HSE06 gives the (001) surface of CaRhP in P213 (6.1 Å film) a work function φ of 3.6 eV.
HSE03 gives Bi substituting for Se (next to 4 Zn) in HgZn3Se2Te2 in P3m1 (1 in 8) a theoretical maximum bandgap in the neighbourhood of the Fermi energy of 0.628 eV and a theoretical energy gap between occupied and unoccupied states of 0.000 eV.
PBEsol gives Ni$_5$Cu in P4/mmm a length of lattice vector a of 2.459 Å, a lattice parameter c of 10.44 Å, a mass density of 9.391 g/cm3, a ⟨d$_{NN}$⟩ of 2.441 Å and a shortest interatomic distance d$_{min}$ of 2.435 Å.
r2SCAN predicts that an antimony-for-selenium substitution (site 1 of 9) in Hf$_3$Zr$_2$SSe$_9$ in P3m1 (substitution level 1/36) (remark: doubtful: the moment doesn't fit the electron count, so bands are partly filled on this k-mesh) has a total magnetization of the cell of 0.556 Bohr magnetons and a largest single-site spin moment (m$_{max}$) of 0.194 Bohr magnetons.
r2SCAN gives Mg4La4N4S3O in Cm an average distance d$_{avg}$ from O to the 2 nearest atoms of 2.109 Å and an average distance d$_{avg}$ from S to the 2 nearest atoms of 2.414 Å.
HSE12 predicts that Ag$_2$HgGeSTe$_3$ in Cm has a theoretical energy gap of 1.0 eV.
HSE06 predicts that an In$_6$HgTe$_4$(110) slab in P-1 (film thickness 8.1 Å) (remark: doubtful: this k-mesh is coarse for a metal) has a VBM depth below vacuum of 4.8 eV.
r2SCAN gives an AgNi$_2$GaF$_8$(010) slab in Cmmm (film thickness 10.1 Å) an electron affinity (EA) of 4.9 eV.
optB86b-vdW predicts that a WPt$_4$(110) slab in I4/m (film thickness 8.8 Å) has a density of states within about 0.2 eV of the Fermi energy of 0.896 states/eV per atom.
r²SCAN+D3(BJ)-ATM predicts that In$_2$Ga$_2$Se$_3$Te in Pm has an atomic volume of 29 A^3/atom.
PBEsol gives RhRu3Ni2 in Pm (remark: doubtful: it relaxed to a cell whose proportions differ from the given one's by over 8%) a density of states within about 0.4 eV of the Fermi energy of 1.320 states/eV per atom.
r2SCAN gives the (001) surface of CaInF6 in Fm-3m (4.3 Å film) a work function φ of 9.7 eV.
As measured, undoped CuInS2 (phase not stated) has a band gap of 1.45 eV (photocathode material). HSE06 gives Ni substituting for In in CuAu-ordered CuInS2 in P-4m2 (1 in 8) (remark: doubtful: the moment doesn't fit the electron count, so bands are partly filled on this k-mesh) a theoretical maximum bandgap in the neighbourhood of the Fermi energy of 1.125 eV, a theoretical energy gap between occupied and unoccupied states of 0.000 eV, a total magnetization of the cell of 1.25 Bohr magnetons and a largest single-site spin moment (m$_{max}$) of 1.440 Bohr magnetons.
r²SCAN+D3(BJ) predicts that a neutral native hafnium interstitial in HfZrTaS$_6$ in P312 (27-atom supercell) has a maximum atomic displacement in the host lattice of 0.082 Å.
PBEsol gives a MgZnO$_2$(001) slab in I4$_1$/amd (film thickness 10.6 Å) an electron affinity (EA) of 3.1 eV.
r2SCAN predicts that CrMn2C in Cmcm has a density of states within about 0.2 eV of the Fermi energy of 0.953 states/eV per atom, a G$_H$ of 143.3 GPa, an E$_{Hill}$ of 374.9 GPa, a ν (Hill average) of 0.308, an isotropic aggregate V$_P$ of 8.053 km s⁻¹ and an isotropic aggregate V$_S$ of 4.242 km s⁻¹.
As measured, undoped YVO4 (zircon, I41/amd) has a band gap of 3.8 eV (single crystal, optical absorption and reflectance). GW (G0W0@r²SCAN) gives a hydrogen-for-oxygen substitution in scheelite-type YVO$_4$ in I4$_1$/a (6.25% H doping) (remark: doubtful) a theoretical maximum bandgap in the neighbourhood of the Fermi energy of 2.495 eV.
PET-MAD-S 1.6+D3(BJ) (machine-learned potential) gives FrRb$_2$TaTe$_4$ in I-42m a ΔE$_f$ of -0.9 eV atom⁻¹.
SevenNet-l3i5 (machine-learned potential) predicts that a neutral palladium vacancy (12-fold site) in Y$_2$Pd$_6$B in P4/mmm (36-atom simulation cell, with respect to the elemental phases) has an E$_f$ of 1.6 eV.
HISS predicts that the (101) surface of Fe2PtPdNi2 in P4/mmm (10.2 Å film) (remark: doubtful: the cells may be in different spin or electronic states, so their differences needn't come from the stated change) has a largest single-site spin moment (m$_{max}$) of 3.469 Bohr magnetons.
MS1 predicts that a tellurium-for-bismuth substitution in Bi$_2$Se$_3$O$_{10}$ in C2/c (substitution level 1/4) has a total magnetization of the cell of 0.999 Bohr magnetons and a largest single-site spin moment (m$_{max}$) of 0.434 Bohr magnetons.
TM gives a neutral silicon vacancy in V$_5$RhSi$_2$ in P-4m2 (32-atom supercell) a density of states within about 0.4 eV of the Fermi energy of 0.745 states/eV per atom.
HSE06 gives a zirconium-for-hafnium substitution in Hf$_2$NiAl$_3$ in P6$_3$/mmc (substitution level 1/12) a substitution energy of -0.2 eV.
r2SCAN predicts that a NbMnRuIr(110) slab in F-43m (film thickness 6.5 Å) has a surface energy of 2.5 J/m².
LDA predicts that a two-dimensional (2D) nanosheet of ZrTiSe$_2$Te$_2$ in Pm (2-layer-thick film) has a density of states within about 0.2 eV of the Fermi energy of 0.289 states/eV per atom.
HISS gives a CdSnZnO$_3$(010) slab in P2$_1$/m (film thickness 6.6 Å) a VBM depth below vacuum of 5.7 eV.
r2SCAN predicts that a tin-for-manganese substitution in AlB2-type MnB$_2$ (substitution level 1/8) has a length of lattice vector a of 3.032 Å, a lattice parameter c of 3.266 Å, an average distance from the impurity site to the 12 nearest atoms of 2.467 Å and a lattice volume change on a per-atom basis of 9.648 %.
PBEsol predicts that an YbVO$_4$(110) slab in I4$_1$/amd (film thickness 4.9 Å) has a largest single-site spin moment (m$_{max}$) of 0.757 Bohr magnetons.
HSE06 gives the (10-10) surface of SrAu4CuGa2 in R-3m (5.1 Å film) (remark: doubtful: it includes the strain energy of another functional's geometry) a surface energy of 0.7 J/m².
HSE06 predicts that Ca$_2$ScAg$_3$ in P4/mmm has a ΔE$_f$ of -0.3 eV atom⁻¹.
r2SCAN predicts that Ir$_4$Rh$_4$Zn$_4$AlIn$_3$ in P-43m has a ΔE$_f$ of -0.4 eV atom⁻¹.
r²SCAN+D3(BJ) gives a neutral oxygen vacancy (next to 1 Cu) in YCuO$_3$ in Pnma (40-atom supercell) a total magnetization of the cell of 2 Bohr magnetons and a largest single-site spin moment (m$_{max}$) of 0.477 Bohr magnetons.